Calculated properties

| compound | symmetry | functional | ν_VRH | longitudinal sound speed in the polycrystalline material [km s⁻¹] | polycrystalline shear wave velocity [km s⁻¹] | Debye temperature from elastic wave velocities [K] | experiment |
|---|---|---|---|---|---|---|---|
| LiI | Fm-3m | PBE | 0.241 | 2.991 | 1.748 | 191.8 | Poisson's ratio 0.262 (NaCl structure, polycrystal, 298 K, Voigt-Reuss-Hill average of single-crystal constants, from single-crystal elastic constants), longitudinal speed of sound 2.85 km/s (298 K), transverse speed of sound 1.608 km/s (isotropic speed), Debye temperature 177 K (NaCl structure, 298 K, from elastic constants, from room-temperature elastic constants) |